Computed values

Compound  Symmetry  Functional  Volume per atom [Å3/atom]  lab value
Hf2PdZn3  P6/mmm  r2SCAN  16.6  -
SnGeSe2  R3m  r2SCAN+rVV10  26.5  -
Ba6Sr3Pt  Cmcm  r2SCAN  58.0  -
CuAl2Si2O7F2  Pnma  r2SCAN+U  10.6  -
C18F16  P-1  r2SCAN+rVV10  11.8  volume = 13.07 Å³/atom (293 K, diffraction)
Na2NbSe3  P-1  r2SCAN  22.6  -
PdAg5Zn6  Immm  r2SCAN  15.2  -
CaGdON  P4/mmm  r2SCAN  14.7  -
LaNiPdSb2  P4/nmm  r2SCAN  21.4  -
Ca8Mg2Ir  C2/m  r2SCAN  33.6  -
Ti4MoBi2  I4/mcm  r2SCAN  20.9  -
C10H12F6FeN4O6S2  P-1  r2SCAN+rVV10  11.2  volume = 12.27 Å³/atom (173 K, diffraction)
RbZn4Sb3O12  R3  r2SCAN  12.6  -
Ni5RuPt4  P4/mmm  r2SCAN  12.9  -
Sr2Ga3Al  Fmmm  r2SCAN  26.3  -
WMo2Fe  Cmmm  r2SCAN  14.8  -
La4PdGa  C2/c  r2SCAN  29.3  -
K2OsCOBr5  Pnma  r2SCAN+rVV10  26.8  K2OsCOBr5 (Pna21): volume = 27.87 Å³/atom (diffraction)
KPbFe2Br8  C2/m  r2SCAN+U+rVV10  34.1  -
La2Pd4AgAs3  P-4m2  r2SCAN  19.9  -
K2SnAs2O6  P-3m1  r2SCAN  15.7  -
ZrOTe  P4/nmm  r2SCAN+rVV10  19.9  -
YRh4O8  R-3m  r2SCAN  12.7  -
Ba2Mg4GaGe3  P-4m2  r2SCAN  25.0  -